Calculated properties

Crystal  Symmetry  System  Functional  Remark  Formation enthalpy [eV/atom]  measured
hexagonal MnGe (manganese germanide)  P6/mmm, No. 191  moments aligned ferromagnetically  r²SCAN  -  -0.11  -
ZrTiO4  I-4m2  -  LDA  doubtful: it includes the strain energy of another functional's geometry  -3.63  ZrTiO4 (alloy, Pbcn): formation enthalpy -2024 kJ/mol (298.15 K, oxide-melt solution calorimetry)
ScPdGa  P-62m  -  HSE06  doubtful: it includes the strain energy of another functional's geometry  -1.00  -
tetragonal YTiZr6Cu4 intermetallic  I4mm, No. 107  -  PBEsol  -  -0.09  -
tetragonal UIn intermetallic  P4/mmm, No. 123  -  r²SCAN  -  -0.01  -
orthorhombic SrCaRh2In8 intermetallic  Pmm2, No. 25  -  PET-OMat-S (machine-learned potential)  -  -0.41  -
tetragonal TaAu6Sb (tantalum gold antimonide)  P4/mmm, No. 123  -  WC  doubtful: it includes the strain energy of another functional's geometry  0.09  -
orthorhombic Hf2ZrPd4Ge2Si2  Immm, No. 71  -  TM  doubtful: it includes the strain energy of another functional's geometry  -0.90  -
orthorhombic PbSiOSe2  P212121, No. 19  -  HSE06  -  -1.22  -
tetragonal VCrPt6 intermetallic  P4/mmm, No. 123  -  LDA  doubtful: it includes the strain energy of another functional's geometry  -0.32  -
orthorhombic In3AuAl2Sb6 (indium gold aluminum antimonide)  Pmm2, No. 25  -  r²SCAN  -  -0.14  -
trigonal TaWS2Te2  P3m1, No. 156  -  r²SCAN+D3(BJ)  -  -0.57  -
monoclinic Rb8SeSTe2  P2/m, No. 10  -  r²SCAN  -  -1.21  -
tetragonal Ba2Ag3Se2S2  I4/mmm, No. 139  -  vdW-DF-cx  -  -1.10  -
trigonal TaSn2S4Se2  P3m1, No. 156  -  HSE06+D3(BJ)  doubtful: it includes the strain energy of another functional's geometry  -0.45  -
orthorhombic In4N2AsSb  Pmm2, No. 25  -  HSE06  -  0.20  -
cubic Ni11Si5 (nickel silicide)  Pm-3m, No. 221  -  HSE06  -  -0.39  -
orthorhombic TaRuCuPt intermetallic  Pmmm, No. 47  -  rSCAN  doubtful: it includes the strain energy of another functional's geometry  -0.41  -
tetragonal MoRu8 intermetallic  I4/mmm, No. 139  -  r²SCAN  doubtful: it includes the strain energy of another functional's geometry  0.11  -
trigonal ZrMo3Se2Te6  P3m1, No. 156  -  HSE06  doubtful: it includes the strain energy of another functional's geometry  -0.55  -
monoclinic NiAl2Se4 (nickel aluminum selenide)  C2/m, No. 12  -  RPA@r²SCAN  not the ground state; doubtful  -0.72  -
monoclinic CsKI2O6  Pm, No. 6  -  r²SCAN  -  -1.11  -
rhombohedral Sc4Ag2PdAl intermetallic  R-3m, No. 166  -  PBEsol  -  -0.50  -
monoclinic Pb3Zn2Te5 (lead zinc telluride)  Cm, No. 8  -  PBEsol  -  -0.27  -
monoclinic Ta2Nb4As3Sb3  Cm, No. 8  -  r²SCAN  -  -0.41  -
orthorhombic HMgOF  Pmn21, No. 31  -  SevenNet-0 (machine-learned potential)  -  -2.44  -
orthorhombic BaSrP2F10  Imm2, No. 44  -  r²SCAN  -  -3.09  -
orthorhombic TaAl2 intermetallic  Fddd, No. 70  -  PBEsol  -  -0.07  -
ZrTaW2C4  C2/m  -  LDA  doubtful: it includes the strain energy of another functional's geometry  -0.40  -
tetragonal LaPtGa3 intermetallic  I4mm, No. 107  -  AM05  doubtful: it includes the strain energy of another functional's geometry  -0.84  -
monoclinic BaSnAs (barium tin arsenide)  P21/m, No. 11  -  PET-MAD-S 1.6 (machine-learned potential)  -  -0.76  -
C6H6IAs  P21/m  -  PET-MAD-S 1.6+D3(BJ) (machine-learned potential)  -  0.07  -